Simulation summary

LDA gives MgPbSn (#69) a mean density of states in a window of roughly ±0.2 eV centred on EF of 0.454 states/eV per atom. SCAN gives TaRuC2 (#123) a mean density of states in a window of roughly ±0.2 eV centred on EF of 0.471 states/eV per atom, an average electron speed at the Fermi level of 3.384 10⁵ m/s, a spin polarisation of the electronic states near the Fermi level of -43.80 % and a largest local spin magnetic moment μ_spin of 0.692 Bohr magnetons. PBE predicts that Sc6NiTe2 (P-62m) has a mean density of states in a window of roughly ±0.2 eV centred on EF of 1.264 states/eV per atom. r2SCAN predicts that a sheet of WReS3Se has a mean density of states in a window of roughly ±0.2 eV centred on EF of 0.421 states/eV per atom. PBE+D3(BJ) gives In2B2PSb3 (#156) a mean density of states in a window of roughly ±0.2 eV centred on EF of 0.190 states/eV per atom. r²SCAN+D3(BJ) gives ZrSnSe4 (#12) (remark: doubtful) a mean density of states in a window of roughly ±0.2 eV centred on EF of 0.150 states/eV per atom. LDA+SOC predicts that a sheet of TaMoSeTe3 (+0.5% uniaxial strain in its plane, at right angles to a shortest lattice vector) has a mean density of states in a window of roughly ±0.2 eV centred on EF of 0.722 states/eV per atom. PBEsol gives tetrataenite (NiFe) a mean density of states in a window of roughly ±0.2 eV centred on EF of 0.608 states/eV per atom, an average electron speed at the Fermi level of 4.801 10⁵ m/s, a spin polarisation of the electronic states near the Fermi level of -39.83 %, a largest local spin magnetic moment μ_spin of 2.613 Bohr magnetons, an orientationally averaged unscreened plasma frequency of 6.508 eV and an ab-plane unscreened plasma frequency of 6.575 eV. Measurements on NiFe (alloy, Fm-3m) find an ordered moment of 2.6 μB (for Fe, neutron diffuse scattering). PBEsol predicts that Mn4HgPb (P-6m2) (remark: not the ground state) has a mean density of states in a window of roughly ±0.2 eV centred on EF of 0.832 states/eV per atom, a spin polarisation of the electronic states near the Fermi level of -37.55 % and a largest local spin magnetic moment μ_spin of 3.433 Bohr magnetons. rVV10 predicts that TaSn2S6 (#164) has a mean density of states in a window of roughly ±0.2 eV centred on EF of 0.267 states/eV per atom. revPBE gives TaTiN2 (#123) (biaxially strained by +2.4% in the (001) plane, cell otherwise fixed) a mean density of states in a window of roughly ±0.2 eV centred on EF of 0.477 states/eV per atom, an average electron speed at the Fermi level of 7.862 10⁵ m/s, a strain energy of 25.16 meV atom⁻¹ and a half-trace of the in-plane stress tensor (compression negative) of 15.70 GPa. LDA gives Hf2ZrNiSi4 (#6) a mean density of states in a window of roughly ±0.2 eV centred on EF of 0.527 states/eV per atom. PBEsol predicts that AgPt (P-6m2) (on the lattice of AgAl) has a mean density of states in a window of roughly ±0.2 eV centred on EF of 0.457 states/eV per atom, an average electron speed at the Fermi level of 6.666 10⁵ m/s, an orientationally averaged unscreened plasma frequency of 6.044 eV, an ab-plane unscreened plasma frequency of 6.873 eV, a c-axis Drude plasma frequency of 3.888 eV and a ρ0λ averaged over transport directions of 9.615 10⁻¹⁶ Ω m². r2SCAN predicts that epsilon-zirconium dihydride has a mean density of states in a window of roughly ±0.2 eV centred on EF of 0.201 states/eV per atom and an average electron speed at the Fermi level of 4.393 10⁵ m/s. LDA+U gives copper indium oxide (#156) a mean density of states in a window of roughly ±0.2 eV centred on EF of 0.365 states/eV per atom and an average electron speed at the Fermi level of 2.002 10⁵ m/s. PBE+rVV10L gives ordered W0.5Mo0.5N (#164) (biaxially strained by +1.2% in the (0001) plane) a mean density of states in a window of roughly ±0.2 eV centred on EF of 0.452 states/eV per atom, an average electron speed at the Fermi level of 7.100 10⁵ m/s, a strain energy of 5.922 meV atom⁻¹ and a half-trace of the in-plane stress tensor (compression negative) of 7.622 GPa.